B2 MgSc in Pm-3m
functional: GGA-PBEsol
volume per atom: 22.6 Å³ per atom

monoclinic Cd3Ga2O8Sn in Cm
functional: LDA
remark: doubtful
hole effective mass (harmonic mean over directions): 1.773 mₑ

rhombohedral AlInO3 in R3m, +0.8% [0001] uniaxial strain
functional: HSE06@PBE
theoretical direct band gap: 3.853 eV

ScGaN2 in R-3m
functional: WC
theoretical band gap: 1.41 eV

triclinic O2Si in P1
functional: GLLB-SC
theoretical direct band gap: 10.29 eV
expt.: O2Si (P42/mnm): optical gap = 8.75 eV (single crystal, 290 K, optical absorption threshold)

Co2FeAl in Fm-3m
functional: PW91
remark: doubtful
N(E) within ~0.2 eV of E_F: 0.252 states/eV per atom
spin polarization near the Fermi level: 71.31 %

MgS in P63mc, at 12 GPa
functional: GGA-PBEsol
unit-cell parameter a: 3.837 Å
c-axis length: 12.14 Å
ρ: 2.418 g cm⁻³
mean nearest-neighbour distance: 2.324 Å
mean distance between the magnesium site and the 4 closest atoms: 2.326 Å
expt.: MgS (cubic, Fm-3m) at ambient pressure: density = 2.68 g/cm³ (298 K)

perovskite MgGeO3 in Pnma, -3% uniaxial strain along [001]
functional: mBJ
theoretical band gap: 4.86 eV
expt.: unstrained MgGeO3 (Pbca): optical gap = 5.68 eV (polycrystal, 295 K, diffuse reflectance)

MnSiN2 in Pna21, +1.2% biaxial strain in the (001) plane
functional: GGA-PBEsol
unit-cell parameter a: 5.223 Å
lattice parameter b: 6.409 Å
c-axis length: 5.033 Å
ρ: 4.377 g cm⁻³
mean nearest-neighbour distance: 1.826 Å
minimum first-shell distance around Mn: 2.060 Å
expt.: MnSiN2 (Pna21): a = 5.248, b = 6.511, c = 5.07 Å (diffraction, on the paper's own axes); unstrained MnSiN2 (β-NaFeO2 type, Pna21): density = 4.22 g/cm³ (directly measured, not X-ray)

SrPbHf2O6 in I4mm
functional: optB88-vdW
remark: doubtful
hole effective mass (harmonic mean over directions): 1.545 mₑ

NbWSSe3 in P3m1, -1% biaxial strain in the (0001) plane
functional: PBE+D3(BJ)
volume per atom: 19.5 Å³ per atom

hexagonal S4SnW in P-6m2
functional: r2SCAN+rVV10
remark: doubtful: the gap is so narrow that the bands may be crossed or inverted
theoretical direct band gap: 1.305 eV

tetragonal InSi2Sr in P4/mmm, pressure: 0.5 GPa
functional: revPBE
N(E) within ~0.2 eV of E_F: 0.459 states/eV per atom

CuPt-ordered In0.5Ga0.5Sb
functional: B3LYP
theoretical band gap: 0.00 eV
expt.: In0.5Ga0.5Sb (alloy, F-43m): band gap = 0.34 eV

orthorhombic HfS3Sn in Pnma, -3% [010] uniaxial strain, lateral dimensions fixed
functional: HSEsol
theoretical band gap: 1.31 eV

hexagonal Ge6Re6Sc in P6/mmm
functional: GGA-PBE
volume per atom: 16.2 Å³ per atom

orthorhombic HgSe4TeZn4 in Imm2, +1.2% (001) biaxial strain
functional: PBEsol+D3
volume per atom: 24.6 Å³ per atom

orthorhombic O8Si2SnZr in Immm, -3% (001) biaxial strain
functional: CHGNet 0.3.0 (machine-learned potential)
E(ε) − E(0): 40.61 meV atom⁻¹
mean biaxial stress (tension positive): -22.06 GPa

orthorhombic B2CoW2 in Immm, pressure: 4 GPa
functional: GGA-PBE
N(E) within ~0.2 eV of E_F: 0.470 states/eV per atom

orthorhombic CSi5 in Imm2
functional: GGA-PBEsol
volume per atom: 16.3 Å³ per atom

ZnSnO2 in P4/nmm, at 4 GPa
functional: rev-vdW-DF2
volume per atom: 16.1 Å³ per atom

trigonal Fe2NiPd in P3m1, pressure: 15 GPa
functional: GGA-PBEsol
remark: doubtful: a reported test of magnetic order or of stability may not show what is said of it
magnetic moment per atom: 0.28 Bohr magnetons per atom

cubic HfO6RuSn2 in Fm-3m
functional: GGA-PBE
N(E) within ~0.2 eV of E_F: 0.292 states/eV per atom
spin polarization near the Fermi level: -85.46 %
highest spin magnetic moment among all atomic sites: 1.358 μ_B

orthorhombic GaSn in Imm2, -1% (001) biaxial strain
functional: GGA-PBE
maximum distance from Ga to its first-shell neighbors: 3.227 Å
out-of-plane strain normal to (001): 0.709 %

PbGe2Se3 in P-3m1
functional: PET-MAD-S 1.6 (machine-learned potential)
remark: without LO-TO splitting
highest-frequency Γ mode without LO–TO splitting: 184 cm⁻¹

Ga3Al3N4As2 in Pmm2
functional: MS2
N(E) within ~0.4 eV of E_F: 0.103 states/eV per atom

fcc Nb
functional: GGA-PBEsol
ρ: 8.538 g cm⁻³
mean nearest-neighbour distance: 2.945 Å
unit-cell parameter a: 4.165 Å
mean distance between the niobium site and the 12 closest atoms: 2.945 Å
expt.: Nb (Im-3m): density = 8.57 g/cm³ (at STP)

rhombohedral AsBeK4P in R3m, strained +1.12% in shear between [1-100] and [0001]
functional: GGA-PBE
mean nearest-neighbour distance: 2.783 Å
minimum first-shell distance around Be: 1.990 Å
maximum distance from Be to its first-shell neighbors: 2.096 Å

calcite-type ScBO3 in R-3c
functional: optB88-vdW
remark: doubtful: it includes the strain energy of another functional's geometry
ΔE_f: -3.33 eV per atom

cubic I2Sr in Fm-3m
functional: GGA-PBE
VRH Poisson's ratio: 0.357
v_L (polycrystal): 2.674 km/s
transverse elastic wave velocity in the polycrystal: 1.261 km/s
θ_D from elastic constants: 120.0 K

orthorhombic AlNiTa in Cmmm
functional: MACE-MPA-0 (machine-learned potential)
remark: doubtful: it relaxed to a cell whose proportions differ from the given one's by over 8%
Voigt–Reuss–Hill shear modulus: 61.88 GPa
polycrystalline Young's modulus (Hill): 165.0 GPa
VRH Poisson's ratio: 0.333
v_L (polycrystal): 4.926 km/s
transverse elastic wave velocity in the polycrystal: 2.463 km/s
θ_D from elastic constants: 337.6 K

rhombohedral La2O6TiZn in R-3
functional: r2SCAN0
theoretical band gap: 5.86 eV
expt.: La2O6TiZn (P21/c): band gap = 3.9 eV (powder, diffuse reflectance)